plutonium monoantimonide (No. 225)
functional: r²SCAN
volume: 32 Å³ per atom
measured: volume 30.39 Å³/atom (diffraction)

Ca2WO3F4 (No. 9)
functional: GGA-PBEsol
remark: doubtful
hole conductivity effective mass (directional harmonic mean): 6.915 mₑ